Simulation summary

formula, space group, case, functional, remark, result, experiment
rhombohedral N7 Nb1 Ti4 Zr2, "R-3m, rhombohedral", (0001) in-plane biaxial strain of +1.5%, PBE, -, volume per atom 10.7 Å3/atom, -
Ce2Cl3Br3, Pm, -2.4% uniaxial strain along [010], PBE, -, volume per atom 29.2 Å3/atom, -
orthorhombic magnesium tantalate, "Cmmm, orthorhombic", -, LDA, doubtful: it includes the strain energy of another functional's geometry, relative energy vs. P42/mnm ordering 52.35 meV per atom, -
orthorhombic K4 P2 Zn1, "C2221, orthorhombic", (001) in-plane biaxial strain of +1.5%, PBEsol, -, volume per atom 31.1 Å3/atom, unstrained K4 P2 Zn1 (R-3m): volume = 34.53 Å³/atom (diffraction)